Formula, Space group, Method, Result, experiment
marcasite-type iron diselenide, -, RPBE, lattice constant a 4.844 Å; lattice constant b 5.825 Å; lattice constant c 3.629 Å, "a = 4.8 Å (oP6, on the paper's own axes)"
GdIr2, Fd-3m, optB88-vdW, volume 18.4 Å³ per atom, volume 17.93 Å³/atom (diffraction)
hcp zirconium, -, LDA, elastic constant C33 176 GPa; elastic constant C44 18.1 GPa; elastic constant C66 38.4 GPa, "C33 171.6 GPa (α, single crystal, 73 K), C44 32.14 GPa (hcp, single crystal, 298 K), C66 43.2 GPa (α, single crystal, 73 K)"
rhodium triantimonide, Im-3, PBE, volume 25.7 Å³ per atom, volume 24.59 Å³/atom (diffraction)